formula	space group	theory	result	measured
yellow-phase CsSnI3	Pnma	r2SCAN+rVV10	a 10.393 Å; b-axis length 4.711 Å; c lattice constant 17.707 Å	a = 10.35, b = 4.763, c = 17.684 Å (300 K, diffraction, on the paper's own axes)
orthorhombic VIr	-	AM05	a 5.757 Å; b-axis length 6.655 Å; c lattice constant 2.774 Å	a = 5.791, b = 6.756, c = 2.796 Å (diffraction, on the paper's own axes)
beta-FeB	-	revTPSS	a 5.332 Å; b-axis length 2.926 Å; c lattice constant 3.961 Å	a = 5.493 Å (polycrystal, XRD, on the paper's own axes)
CaC2-type GdC2	-	DFT (r2SCAN)	a 3.723 Å; c lattice constant 6.266 Å	a = 3.718, c = 6.275 Å (α, tetragonal CaC2 type)
red bronze KMo3O9	-	vdW-DF-cx	a 14.522 Å; b-axis length 7.692 Å; c lattice constant 6.383 Å; angle between the a and c axes 92.41 °	-
Ba2 O6 W1 Zn1	Fm-3m, cubic	DFT-LDA	a 7.996 Å	a = 8.118 Å (powder XRD)
Heusler Rh2MnSn	Fm-3m, cubic	DFT (r2SCAN)	a 6.253 Å	a = 6.242 Å (L2_1 Heusler, 293 K)
Au3 Y1	Pmmn, orthorhombic	revPBE	a 5.085 Å; b-axis length 6.288 Å; c lattice constant 5.178 Å	-
CsCdAuS2	Cmme	vdW-DF3-opt2	a 6.554 Å; b-axis length 13.809 Å; c lattice constant 6.114 Å	a = 6.583, b = 14.055, c = 6.037 Å (diffraction, on the paper's own axes)
Pb7O4(BO3)Br3	C2/c	r2SCAN+D4	a 16.317 Å; b-axis length 8.942 Å; c lattice constant 21.371 Å; angle between the a and c axes 98.09 °	-
O1 Pb1	P4/nmm, tetragonal	PBE+D3	a 4.035 Å; c lattice constant 4.994 Å	a = 3.97, c = 5 Å (O1 Pb1 type)
Ba2YCu3O7	Pmmm	HSEsol	a 3.800 Å; b-axis length 3.816 Å; c lattice constant 11.562 Å	a = 3.812, b = 3.881, c = 11.63 Å (diffraction, on the paper's own axes)
Gd1 Ru2	P63/mmc, hexagonal	r2SCAN0	a 5.255 Å; c lattice constant 9.054 Å	a = 5.276, c = 8.904 Å (MgZn2 type (C14))
orthorhombic BaH2	-	DFT (PBEsol)	a 6.639 Å; b-axis length 4.113 Å; c lattice constant 7.709 Å	a = 6.782, b = 4.16, c = 7.843 Å (orthorhombic cotunnite-type, 298 K, Pnma setting, neutron powder diffraction, on the paper's own axes)
Ag2 K1 S4 Sb1	I-42m, tetragonal	revPBE	a 6.836 Å; c lattice constant 9.586 Å	a = 6.886, c = 8.438 Å (crystal structure determination)
SmCrO3	Pnma	PBE+D3	a 5.538 Å; b-axis length 7.631 Å; c lattice constant 5.330 Å	a = 5.482, b = 7.632, c = 5.363 Å (orthorhombic perovskite, Pnma setting, powder XRD, on the paper's own axes)
Cs2 Hg3 I8	Cm, monoclinic	DFT (r2SCAN)	a 7.524 Å; b-axis length 22.348 Å; c lattice constant 7.924 Å; angle between the a and c axes 109.21 °	-
Ir1 Sb3	Im-3, cubic	vdW-DF2	a 9.717 Å	a = 9.251 Å (skutterudite)
La3Si2	P4/mbm	PBE0	a 7.931 Å; c lattice constant 4.489 Å	a = 7.87, c = 4.5 Å
AlB2-type LuB2	-	r2SCAN+D3	a 3.217 Å; c lattice constant 3.674 Å	a = 3.246, c = 3.704 Å (hexagonal)
F4 Mg1 Sr1	P21, monoclinic	optB86b-vdW	a 7.504 Å; b-axis length 16.968 Å; c lattice constant 7.822 Å; angle between the a and c axes 104.98 °	-
LiSrAlF6	P-31c	r2SCAN+D4	a 5.047 Å; c lattice constant 10.269 Å	a = 5.07, c = 10.19 Å (single crystal)
Cu3Au-type ScPt3	-	vdW-DF2	a 4.130 Å	a = 3.954 Å (diffraction)
Al1 As1	-	revTPSS	a 5.673 Å	a = 5.662 Å
alpha-Sr3(PO4)2	R-3m	DFT (PBE)	a 5.457 Å; c lattice constant 20.023 Å	a = 5.39, c = 19.79 Å
wurtzite-stannite Cu2MgSiS4	-	r2SCAN-L	a 7.530 Å; b-axis length 6.416 Å; c lattice constant 6.177 Å	a = 7.563, b = 6.448, c = 6.179 Å (single crystal, single-crystal X-ray diffraction, on the paper's own axes)
α-SnS	-	vdW-DF3-opt2	a 11.255 Å; b-axis length 4.013 Å; c lattice constant 4.323 Å	a = 11.201, b = 3.988, c = 4.332 Å (powder XRD, on the paper's own axes)
Cl1 Na3 O4 W1	P4/nmm, tetragonal	PBE0	a 7.520 Å; c lattice constant 5.356 Å	a = 7.518, c = 5.36 Å (293 K, diffraction)
CsOH	Cmc21	LAK	a 4.367 Å; b-axis length 11.531 Å; c lattice constant 4.511 Å	-
Sr2Bi2O5	Pnma	r2SCAN+rVV10	a 14.194 Å; b-axis length 6.168 Å; c lattice constant 7.621 Å	a = 14.293, b = 6.172, c = 7.651 Å (XRD, on the paper's own axes)
CoPS3	C2/m	r2SCAN+rVV10	a 5.870 Å; b-axis length 10.209 Å; c lattice constant 6.615 Å; angle between the a and c axes 107.44 °	a = 5.895, b = 10.19 Å (monoclinic layered, single crystal, 160 K, single-crystal neutron diffraction, on the paper's own axes)
MnP-type CrAs	-	revPBE+D3	a 5.440 Å; b-axis length 3.530 Å; c lattice constant 5.982 Å	a = 5.741, b = 3.486, c = 6.222 Å (diffraction, on the paper's own axes)